DFT results

## Ag$_3$Cu$_4$Al$_3$ (P3m1), ε$_{biax}$ = +4.5% in the (0001) plane
r2SCAN results
mean density of states in a window of roughly ±0.2 eV centred on E$_F$: 0.257 states/eV per atom
mean in-plane normal stress in the tension-positive convention: 6.198 GPa

## Ce$_3$In (Pm$\bar{3}$m)
LDA results
net magnetic moment μ: 0.2 μB/atom

## Sr$_2$ZrTiO$_6$ (P4/mmm)
r2SCAN results
remark: doubtful: it includes the strain energy of another functional's geometry
E$_f$: -3.5 eV/atom

## TaPO (P2$_1$/c)
MACE-MPA-0 (machine-learned potential) results
modulus of rigidity (Hill average): 37.56 GPa
E$_{Hill}$: 101.6 GPa
Hill-averaged Poisson ratio: 0.352
longitudinal wave velocity of the polycrystalline aggregate: 4.338 km/s
aggregate shear-wave velocity V$_S$: 2.071 km/s
θ$_D$ from the mean sound velocity: 285.0 K

## ordered Sc$_{0.5}$In$_{0.5}$N (Fd$\bar{3}$m)
PBE results
calculated density: 6.360 g/cc
average distance from each atom to its closest neighbor: 2.286 Å
a-axis lattice constant: 9.223 Å

## PbHgS$_2$ (P3m1)
LDA results
effective mass of electrons: 0.32 m0

## Na$_2$YTe$_2$F (Cmmm)
PW91 results
effective mass of electrons: 0.36 m0

## ordered MoSe$_{1.25}$Te$_{0.75}$ (Pm)
r²SCAN+D3(BJ)-ATM results
bulk modulus B$_0$: 42 GPa

## elpasolite cesium sodium yttrium chloride
r2SCAN results
modulus of rigidity (Hill average): 12.91 GPa
E$_{Hill}$: 32.47 GPa
C11: 45.22 GPa
C12: 10.86 GPa
C44: 10.65 GPa

## Cs2NaSbCl6 double perovskite
PET-MAD-S 1.6 (machine-learned potential) results
bulk modulus B$_0$: 21 GPa

## Ruddlesden–Popper Sr3Ti2O7 (I4/mmm)
PBE results
a-axis lattice constant: 3.935 Å
lattice constant c: 20.47 Å
calculated density: 4.931 g/cc
average distance from each atom to its closest neighbor: 2.126 Å
minimum distance from O to its nearest neighbors: 1.965 Å
maximum first-shell O–neighbour separation r$_{max}$: 2.002 Å
experiment: a = 3.899, c = 20.308 Å (Ruddlesden-Popper n=2)

## ordered GaSe$_{0.625}$S$_{0.375}$ (P3m1), ε$_{biax}$ = -4.5% in the (0001) plane
MACE-MPA-0+D3(BJ) (machine-learned potential) results
mean atomic volume: 22 Å3/atom

## wurtzite SiGe (P63mc)
GFN1-xTB (tight binding) results
relative total energy (R$\bar{3}$m phase taken as zero): 31.76 meV/atom

## ordered Ga$_{0.625}$Al$_{0.375}$Se (P3m1)
PBEsol+D3(BJ) results
remark: doubtful: it includes the strain energy of another functional's geometry
E$_f$: -0.5 eV/atom

## trigonal Se (P3221), +1.2% biaxial strain in the (11-20) plane
r²SCAN+rVV10 results
calculated smallest direct gap: 1.045 eV
experiment: unstrained Se (P3221): smallest direct gap = 1.95 eV (at an unstated temperature)

## Sr2CrWO6 (Fm-3m)
PBEsol results
mean atomic volume: 12 Å3/atom

## Ge4SSe2Te (Pm), -0.5% biaxial strain in the (001) plane
HSE06@PBE results
calculated smallest direct gap: 1.101 eV

## RuPd$_2$Ni$_3$Si$_3$ (Amm2), ε$_{biax}$ = +3% in the (001) plane
SevenNet-l3i5 (machine-learned potential) results
mean atomic volume: 13 Å3/atom

## Cu$_2$ScGaO$_4$ (P$\bar{3}$m1)
PBE results
remark: doubtful
harmonic average of the effective mass of holes over crystal directions: 1.143 m0

## 1T-hafnium diselenide (P$\bar{3}$m1), ε$_{biax}$ = -4.5% in the (0001) plane
rev-vdW-DF2 results
lowest optical phonon frequency at Γ (imaginary shown as negative): 106.3 cm⁻¹

## B2 NiAl (Pm-3m), -2% uniaxial strain along [111]
PBE results
mean atomic volume: 12 Å3/atom
experiment: unstrained NiAl (Pm-3m): volume = 11.96 Å³/atom (diffraction)

## Al2TaNbO8 (Cm), +0.75% biaxial strain in the (001) plane
PBE results
mean atomic volume: 12 Å3/atom

## TaRuC$_2$ (P4/mmm)
PET-OMat-S (machine-learned potential) results
E$_f$: 0.2 eV/atom

## Sc2AlN3 (Immm), on the lattice of Sc2GaN3
PBE results
effective mass of electrons: 0.34 m0

## YAlGe (Cmcm)
SevenNet-l3i5 (machine-learned potential) results
E$_f$: -0.7 eV/atom

## WRuIr$_2$O$_8$ (Cmmm), ε$_{biax}$ = -1% in the (100) plane
PBE results
mean atomic volume: 11 Å3/atom

## CrCl$_3$ (chromium(III) chloride), isolated sheet, ε$_{biax}$ = +3% in plane
LDA results
valence band maximum below the vacuum level: 6.6 eV

## Ge2SiC (Pmm2), at 3 GPa
vdW-DF-cx results
calculated VBM–CBM gap: 0.0 eV

## YAlN$_2$ (C2/m)
PBEsol results
remark: without LO-TO splitting
highest optical phonon frequency at Γ: 711 cm⁻¹

## RbCuH$_2$O$_2$ (C2)
r2SCAN results
remark: doubtful: it includes the strain energy of another functional's geometry
E$_f$: -1.0 eV/atom

## GePb$_6$C (Pm)
PBEsol results
E$_f$: 0.4 eV/atom

## cubic strontium hafnate (Pm$\bar{3}$m), -1.6% uniaxial strain parallel to [110]
PBE results
ΔE vs. the undeformed cell: 2.750 meV/atom
uniaxial stress (tension positive): -3.734 GPa